Calculated properties

hexagonal CsVCl₃ (P6₃/mmc, #194) | GGA-PBE | cell volume per atom 29 Å^3/atom [observed: volume 27.28 Å³/atom (diffraction)]
MgPd₂H (P6₂22, #180) | r²SCAN | net magnetic moment μ 0.0 μ_B/atom
Cu₂AuZn (P4/nmm, #129) | r²SCAN | ΔH_f -0.1 eV per atom
CoGaF₇ (P-1, #2) | r2SCAN+U | net magnetic moment μ 0.0 μ_B/atom
Cs₂La₃YCl₁₄ (Cmcm, #63) | HSE06 | computed smallest direct gap 5.45 eV
CoReO₄Br (P6₃mc, #186) | r²SCAN (remark: the magnetic order is undecided) | net magnetic moment μ 0.4 μ_B/atom
HfOsSi (Ama2, #40) | r²SCAN | calculated density 14.10 g cm⁻³ | decomposition energy (negative if stable) 13 meV atom⁻¹ | energy of cohesion 7.28 eV per atom | DOS at E_F 0.34 per eV per atom
Ba3CoFeO7 (I4mm) | r²SCAN | ΔH_f -2.2 eV per atom
ReGaGe (I4mm, #107) | r²SCAN | cell volume per atom 14 Å^3/atom
Cu2Mg3S4 (R-3m) | GGA-PBEsol | net magnetic moment μ 0.0 μ_B/atom
cubic perovskite RbNiF₃ | G0W0 from HSE06 | smallest same-spin direct gap from G0W0 on top of HSE06 8.90 eV | CBM spin splitting ΔE_CBM (G₀W₀/HSE06) 0.00 eV | E_g (G0W0/HSE06) 8.88 eV | exchange splitting of the valence band maximum from G0W0 on top of HSE06 0.00 eV
Li2MnTeSe (R3m) | HSE06 | computed bandgap 2.8 eV
BeAl₂S₄ (Pnma, #62) | r2SCANh | computed smallest direct gap 3.61 eV | calculated density 2.41 g cm⁻³ | decomposition energy (negative if stable) -13 meV atom⁻¹
barium monoferrite (BaFe₂S₄) | r2SCAN+rVV10 | ΔH_f -1.2 eV per atom
KNi₂P₂ (P4/mmm, #123) | r2SCAN+rVV10 | net magnetic moment μ 0.2 μ_B/atom
MnVO₃(SO₄) (P2₁, #4) | r2SCAN+rVV10 (remark: the magnetic order is undecided) | maximum local magnetic moment 3.15 μ_B | magnetization 0.34 T | ferromagnetic stabilization energy relative to the lowest competing magnetic order 0.4 meV per magnetic atom
CaBeCO2F4 (C2) | r²SCAN | calculated density 2.20 g cm⁻³ | decomposition energy (negative if stable) 84 meV atom⁻¹ | energy of cohesion 5.49 eV per atom
NaBF₄ (F-43m, #216) | GGA-PBE | cell volume per atom 16 Å^3/atom [observed: NaBF4 (Cmcm): volume 12.11 Å³/atom (diffraction)]
BaY2O4 (Fd-3m) | r²SCAN | cell volume per atom 18 Å^3/atom
RbMn₂Cd₂P₃ (R3m, #160) | r2SCAN+rVV10 | maximum local magnetic moment 3.98 μ_B | magnetization 0.00 T | ferromagnetic stabilization energy relative to the lowest competing magnetic order -344 meV per magnetic atom
ThO₂ (Fm-3m, #225) | r²SCAN | G 94 GPa | tensile modulus 244 GPa [observed: shear modulus 94.2 GPa (thorianite, fluorite type), Young's modulus 240.4 GPa (fluorite, 298 K, sample density 9.722 g/cc)]
LuSbO₄ (P2/c, #13) | r2SCANh | cell volume per atom 12 Å^3/atom
V3Ni (Pm-3n), no spin | r²SCAN | calculated density 7.05 g cm⁻³ | energy of cohesion 4.83 eV per atom | DOS at E_F 1.245 per eV per atom
K2FeCuSb2 (P-4m2) | r²SCAN | calculated density 4.48 g cm⁻³ | energy of cohesion 2.84 eV per atom